{"compound": "γ-tungstic oxide", "observed": "smallest direct gap 3.5 eV (direct optical gap, photoelectrochemical)", "method": "optB88-vdW", "computed direct gap Eg^dir [eV]": 1.78}
{"compound": "LaOBr", "space_group": "P4/nmm", "observed": "volume 21.31 Å³/atom (diffraction)", "method": "HSE06+D3", "average volume per atom [Å³ per atom]": 20}
{"compound": "rutile-type ferrous fluoride", "observed": "C33 173.2 GPa (298 K)", "method": "B3LYP", "elastic stiffness constant C33 [GPa]": 163, "elastic stiffness constant C44 [GPa]": 34.9, "elastic stiffness constant C66 [GPa]": 76.0}
{"compound": "cubic disodium tungstate", "observed": "refractive index 1.679 (powder, at 589 nm, grain immersion)", "method": "r2SCAN0", "remark": "of the electrons alone, at long wavelengths", "refractive index n": 1.62, "birefringence": 0.000}
{"compound": "cubic Laves phase LuFe2", "observed": "ordered moment 1.7 μB (for Fe, by neutron diffraction)", "method": "BEEF-vdW", "spin moment per Lu atom [Bohr magnetons]": 0.34, "spin moment per Fe atom [Bohr magnetons]": 2.12}
{"compound": "CsBi3Se5", "space_group": "Pnma", "system": "on the r2SCAN+rVV10 structure", "method": "r2SCAN+rVV10 with independent particles and HSE06's gap, where absorption reaches 1 per μm", "remark": "by direct transitions alone, 0.16 eV above the indirect gap", "computed opt. band gap [eV]": 1.64}
{"compound": "braunite Mn7SiO12", "method": "PBE0", "computed direct gap Eg^dir [eV]": 2.63}
{"compound": "SmPd2Al3", "space_group": "#191", "observed": "a = 5.413, c = 4.2 Å (diffraction)", "method": "vdW-DF3-opt2", "lattice parameter a [Å]": 5.401, "cell parameter along the c axis [Å]": 4.215}